Simulation summary

Q: What does WC give for FePt3Cu2 in P4/mmm?
A: The calculated E<sub>gap</sub> is 0.00 eV.

Task: estimate the TM result for rhombohedral BiFeO<sub>3</sub> in R3c ([0001], [11-20] shear strain component = +5.4%).
Answer: calculated E<sub>g</sub> (direct) 1.205 eV

Task: estimate the PET-OMat-S (machine-learned potential) result for Ti4Rh4As3P in Pm.
Answer: incompressibility 180 GPa

Q: What does r2SCAN meta-GGA give for Ag<sub>2</sub>SiSe<sub>2</sub>S in Cmc2<sub>1</sub>?
A: The mean atomic volume is 23.3 Å³/atom.

Q: What does DFT (PBEsol) give for Sr<sub>2</sub>CoPt<sub>3</sub>Si<sub>4</sub> in P-4m2?
A: The lowest Γ-point phonon frequency excluding acoustic modes (imaginary reported as negative) is 71.93 cm-1.

Task: estimate the rSCAN result for Pb<sub>2</sub>ZrTiO<sub>6</sub> in P4/mmm.
Answer: ΔH<sub>f</sub> -2.64 eV/atom

Task: estimate the rigid-ion Morse (force field) result for paraelectric BaAl<sub>2</sub>O<sub>4</sub> ((0001) biaxial strain, ε = -1.2%).
Answer: mean atomic volume 14.5 Å³/atom
Experiment gives unstrained BaAl2O4 (P6322) a volume of 14.82 Å³/atom (diffraction).

Task: estimate the r2SCAN meta-GGA result for Co4ZnAl3 in P4/mmm.
Answer: incompressibility 195 GPa

Task: estimate the rVV10 result for AgSb<sub>2</sub>F<sub>12</sub> in P-1 ((001) biaxial strain, ε = -0.8%).
Answer: E<sub>strained</sub> − E<sub>unstrained</sub> 0.227 meV/atom and average in-plane stress (tensile positive) -0.274 GPa

Q: What does DFT (PBEsol) give for CsCdN<sub>3</sub>O<sub>6</sub> in R3 (remark: without LO-TO splitting)?
A: The highest Γ-point phonon frequency is 1384 cm-1.

Q: What does HSE06 hybrid DFT give for CuSiSbS in R3m?
A: The calculated E<sub>gap</sub> is 1.07 eV.

Task: estimate the vdW-DF3-opt2 result for Li2Ga2O3Te in C2.
Answer: mean atomic volume 17.2 Å³/atom